First-principles data

With DFT (PBEsol), we obtain for Pb2CdSnSe4 [R3m] (uniaxially strained by +0.8% along [0001]) a frequency of the lowest Γ-point optical mode (negative values denote imaginary frequencies) of 43.77 cm^-1.

Calculations on BeMg3TeS3 [R3m] with GAM yield a hole conductivity effective mass (directional harmonic mean) of 0.777 m_0, an isotropic shear modulus μ (Hill approximation) of 25.28 GPa, a Young's modulus E in the Hill approximation of 65.42 GPa, a C11 of 90.64 GPa and a C12 of 33.53 GPa.

With DFT (PBEsol), we obtain for SrZn2Al2 [I4/mmm] a volume of 19.9 Å³ per atom.

With DFT (r2SCAN), we obtain for TaZr2TiN4 [Cmmm] an average DOS within approximately ±0.2 eV of the Fermi level of 0.407 states/eV per atom.

With hybrid DFT (HSE06), we obtain for TaRuIrAl [Pmmm] a frequency of the lowest Γ-point optical mode (negative values denote imaginary frequencies) of 100.1 cm^-1.

With SevenNet-l3i5 (machine-learned potential), we obtain for AgLaCoAl2 [P4/mmm] a C44 of 8.08 GPa and a polycrystalline Poisson's ratio ν (Hill average) of 0.354.

With hybrid DFT (HSE06), we obtain for elpasolite Cs2NaFeCl6 a total magnetic moment per atom of 0.50 Bohr magnetons per atom.

With hybrid DFT (HSE06), we obtain for fluorite CaF2 (under +1.12% shear between [110] and [001]) (remark: without LO-TO splitting) a highest Γ-point phonon frequency of 320 cm^-1. Experimentally, unstrained CaF2 (fluorite, Fm-3m) has a highest zone-centre phonon of 323 cm⁻¹ (single crystal, 300 K, Raman spectroscopy).

Calculations on CdAs2 [I4122] (biaxially strained by -3% in the (110) plane) with DFT (PBEsol) yield a strain energy per atom of 16.27 meV/atom and an average in-plane stress (σ_xx + σ_yy)/2 (tensile > 0) of -3.560 GPa.

With hybrid DFT (HSE06), we obtain for Ti2TaW5 [C2/m] (biaxially strained by +4.5% in the (001) plane) a frequency of the lowest Γ-point optical mode (negative values denote imaginary frequencies) of 109.8 cm^-1.

With LAK, we obtain for Au2CuAl [P4/mmm] an average DOS within approximately ±0.2 eV of the Fermi level of 0.264 states/eV per atom and a Fermi-surface average of v_F of 11.41 10⁵ m/s.

With DFT (r2SCAN), we obtain for rock-salt MgSe [Fm-3m] a volume of 20.4 Å³ per atom.

With MS2, we obtain for CdBe4S4Se [I-4m2] a hole conductivity effective mass (directional harmonic mean) of 0.564 m_0.

Calculations on TiW [I4/mmm] with HISS yield a volume of 16.1 Å³ per atom.

With hybrid DFT (HSE06), we obtain for ZrNbAs [I4/mmm] (biaxially strained by -0.8% in the (001) plane) (remark: without LO-TO splitting) a highest Γ-point phonon frequency of 295 cm^-1.

With hybrid DFT (HSE06), we obtain for La4Zn [I4/mmm] a volume of 34.1 Å³ per atom.

With PET-OMat-S (machine-learned potential), we obtain for Cr7Ge [Pm-3] a frequency of the lowest Γ-point optical mode (negative values denote imaginary frequencies) of 152.7 cm^-1.

With RS-DDH, we obtain for CaV2O6 [C2/m] (-4.5% biaxial (001) strain at constant perpendicular cell length) a calculated E_g of 5.38 eV.

With DFT (PBEsol), we obtain for CsAgBr2 [P4/mmm] (remark: doubtful: the cell and its end members may not have kept one structure) a mixing energy relative to AgBr and CsBr in the Fm-3m structure of 289.2 meV/atom.

With HSE03, we obtain for La4In2O [I4/mmm] a frequency of the lowest Γ-point optical mode (negative values denote imaginary frequencies) of 19.33 cm^-1.

Calculations on Li2SrO2 [P-3m1] with PBEsol+D3 yield an isotropic shear modulus μ (Hill approximation) of 61.52 GPa, a Young's modulus E in the Hill approximation of 150.2 GPa, a C11 of 149.5 GPa, a C12 of 43.36 GPa and a C13 of 58.55 GPa.

With PET-OMAD-S (machine-learned potential), we obtain for CdZn4S3Te2 [R3m] (+1.5% biaxial strain in the (11-20) plane, other dimensions held) a frequency of the lowest Γ-point optical mode (negative values denote imaginary frequencies) of 27.13 cm^-1.

Calculations on GeSi3 [I-42d] with hybrid DFT (HSE06) (remark: without LO-TO splitting) yield a highest Γ-point phonon frequency of 510 cm^-1. Experimentally, Si0.75Ge0.25 (diamond-type random alloy, Fd-3m) has a highest zone-centre phonon of 502 cm⁻¹ (film, 300 K, Raman scattering).

With PBEsol+SOC, we obtain for Au2AgPdIn2 [P-4m2] an average DOS within approximately ±0.2 eV of the Fermi level of 0.405 states/eV per atom.

Calculations on ZrNi6Si4 [P-6m2] with DFT (PBEsol) yield a bulk modulus B_0 of 206 GPa.

Calculations on BeMn3Te4 [P3m1] with MGGAC (remark: not the ground state) yield a maximum site-projected spin moment of 4.526 μB.

With DFT (PBEsol), we obtain for Na2YBiTe4 [P2/m] a bulk modulus B_0 of 31 GPa.

With MS2, we obtain for InGa2P2Sb [Imm2] a calculated min. direct gap of 0.425 eV.

Calculations on VPtS3Te [P3m1] with r2SCAN+rVV10 yield a density of 6.193 g/cm3, a ⟨d_NN⟩ of 2.436 Å, a lattice parameter a of 3.510 Å, a c of 11.80 Å and an average nearest-neighbor distance at the 3-coordinate V site of 2.346 Å.

Calculations on CoIr2NiSi2 [I-4] with DFT (r2SCAN) yield an average DOS within approximately ±0.4 eV of the Fermi level of 0.720 states/eV per atom, a maximum phonon frequency at Γ (simulation cell) of 464.8 cm^-1 and a mixing energy relative to Ir3NiSi2 and Co3NiSi2 in the P-4m2 structure of 19.89 meV/atom.

Calculations on NaBaAgSnS4 [I-4] (at 2 GPa) with DFT (r2SCAN) yield a calculated E_g of 1.67 eV.

With r2SCAN-L, we obtain for VGe2 [P6222] a volume of 14.7 Å³ per atom.